HSE06+D3(BJ) gives ReMoS3Te (P3m1) (at 3 GPa) a calculated electronic band gap of 0.00 eV.
As measured, unstrained AgAlSe2 (chalcopyrite, I-42d) has a band gap of 2.55 eV. B1WC gives tetragonal AgAlSe2 (I-42d) (keeping the AgAlS2 lattice) a calculated electronic band gap of 2.71 eV.
HSE gives rhombohedral MgLaPdAg (R3m) a calculated electronic band gap of 0.00 eV.
HSE gives rhombohedral SrAlGaB2O7 (R3) ((0001) plane strained biaxially by -3%) a calculated electronic band gap of 6.10 eV.
GGA-PBEsol predicts that Mo2SiC (Imm2) has a calculated electronic band gap of 0.00 eV.
TASK gives trigonal LiInRuH6 (P312) a calculated electronic band gap of 2.76 eV.
r²SCAN+SOC gives Zr2Ni2Sn (Cmmm) (+1.5% biaxial strain in the (010) plane) a calculated electronic band gap of 0.00 eV.
HSE gives orthorhombic In4PAsSb2 (Pmm2) (P = 3 GPa) a calculated electronic band gap of 0.59 eV.
As measured, GaAl2N3 (alloy, P63mc) has a band gap of 4.87 eV (film, optical transmittance and reflectance). HSE predicts that tetragonal GaAl2N3 (I4/mmm) ((001) plane strained biaxially by +0.8%) has a calculated electronic band gap of 3.98 eV.
In the lab, unstrained InP (F-43m) shows a band gap of 1.34 eV (298 K). CAM-B3LYP predicts that zinc-blende InP (F-43m) (-0.75% biaxial strain in the (110) plane) has a calculated electronic band gap of 3.79 eV.
MN12-SX gives monoclinic In4Al2AsPSb4 (C2) (P = 2 GPa) a calculated electronic band gap of 0.55 eV.
GGA-PBEsol gives tetragonal NiAg2 (I4/mmm) a calculated electronic band gap of 0.00 eV.
HSE gives tetragonal Pt8Ga (I4/mmm) a calculated electronic band gap of 0.00 eV.
mBEEF predicts that monoclinic TaNbAs2 (Pc) has a calculated electronic band gap of 0.00 eV.
HSE gives tetragonal Ga5P4Sb (I-4m2) (keeping the In5P4Sb lattice) a calculated electronic band gap of 0.00 eV.
HSE predicts that trigonal InCdVBr6 (P312) has a calculated electronic band gap of 0.00 eV.
HSE predicts that tetragonal Cu4TiS4 (I-42m) has a calculated electronic band gap of 2.38 eV.
MVS gives orthorhombic K3Na6AsP2 (Immm) a calculated electronic band gap of 2.11 eV.
TM predicts that tetragonal AgInSn2 (P4/mmm) (strained +2.25% in shear between [100] and [001]) has a calculated electronic band gap of 0.00 eV.
RS-DDH predicts that tetragonal KCs4CuO2Se (P4/mmm) has a calculated electronic band gap of 2.96 eV.
When TiRh (phase not stated) is measured, the band gap is 0 eV (a metal, no gap). HSE predicts that orthorhombic TiRh (Cmcm) has a calculated electronic band gap of 0.00 eV.
In the lab, Bi2Se2Te (alloy, R-3m) shows a band gap of 0.25 eV (ARPES at 10-80 K). r²SCAN gives tetragonal Bi2Se2Te (I4/mmm) a calculated electronic band gap of 0.00 eV.
HSE gives tetragonal InGe (P4/mmm) a calculated electronic band gap of 0.00 eV.
sX-LDA predicts that HP3-SiS2 (ε_biax = +1.6% in the (100) plane, all other strains zero) has a calculated electronic band gap of 3.82 eV.